Calculated properties

At the r²SCAN level, MnPt₂Ti (space group P4/mmm) shows a volume of 15.1 Å³/atom.

According to r²SCAN, N₆WZr₃ (space group Ia3̄) has a volume of 12.5 Å³/atom.

According to r²SCAN, Mg₂N₂Sr (space group P3̄m1) has a volume of 14.3 Å³/atom.

According to r²SCAN+rVV10, AsKMg (space group P4/nmm) has a volume of 26.3 Å³/atom.

At the r²SCAN level, Fe₂H₆Sm (space group R3m) shows a volume of 7.7 Å³/atom.

According to r²SCAN+rVV10, Ca₂LaO₆Ru (space group Pc) has a volume of 13.1 Å³/atom.

According to r²SCAN+U, Co₂O₃Sc₂Se₂ (space group Immm) has a volume of 15.8 Å³/atom.

At the r²SCAN level, Ga₂K₂O₇Sb₂ (space group P3̄m1) shows a volume of 18.1 Å³/atom.

According to r²SCAN+rVV10, ZnSe2 (space group P-421m) has a volume of 24.1 Å³/atom.

According to r²SCAN+rVV10, AsSSi (space group C2/m) has a volume of 22.6 Å³/atom.

At the r²SCAN+U+rVV10 level, Cu3SiO4 (space group P4/n) shows a volume of 11.9 Å³/atom.

At the r²SCAN level, H₈Li₆Mg (space group Fm3̄m) shows a volume of 9.0 Å³/atom.

At the r²SCAN level, BaCa2Al2O6 (space group P21/c) (no spin) shows a volume of 14.4 Å³/atom.

According to r²SCAN+D4, C3O6N8 (space group P21212) has a volume of 12.2 Å³/atom. When it is measured, the volume is 12.33 Å³/atom (130 K, diffraction).

According to r²SCAN, O₅Sn₂Zn (space group Cmcm) has a volume of 13.1 Å³/atom.

According to r²SCAN, Nb₅O₁₅Sr₃ (space group P4/mbm) has a volume of 13.3 Å³/atom.